PBE+D3(BJ) predicts that Si2GeO6 in C222, no. 21 has a volume of 14.6 Å³/atom.

MACE-MPA-0 (machine-learned potential) gives Li2AuSb in F-43m, no. 216 (ε_[111] = +1.6%, uniaxial) a volume of 18.1 Å³/atom. Measurements on unstrained Li2AuSb (F-43m) find a volume of 16.71 Å³/atom (diffraction).

PET-OMat-S (machine-learned potential) predicts that Co3Ni3Cd2N2 in Pmmm, no. 47 (ε_[100] = +4.5%, uniaxial) has a volume of 11.7 Å³/atom.

GFN1-xTB (tight binding) gives SnSi4C2Ge3 in Cm (+1% biaxial strain in the (001) plane) a volume of 18.4 Å³/atom.

PBE+D3(BJ) gives NiSbTe4 in P2/m, no. 10 (ε_[100] = -1.6%, uniaxial) a volume of 25.8 Å³/atom.

GGA-PBEsol predicts that face-centered cubic Cu has a volume of 11.4 Å³/atom. Experimentally, it has a volume of 11.50 Å³/atom (diffraction).

MACE-MPA-0 (machine-learned potential) gives TiSi2O6 in C222, no. 21 (+1.5% biaxial strain parallel to (001)) a volume of 16.1 Å³/atom.

MACE-MPA-0+D3(BJ) (machine-learned potential) predicts that Hg6S2SeTe3 in Cm, no. 8 (+1% biaxial strain parallel to (001)) has a volume of 31.3 Å³/atom.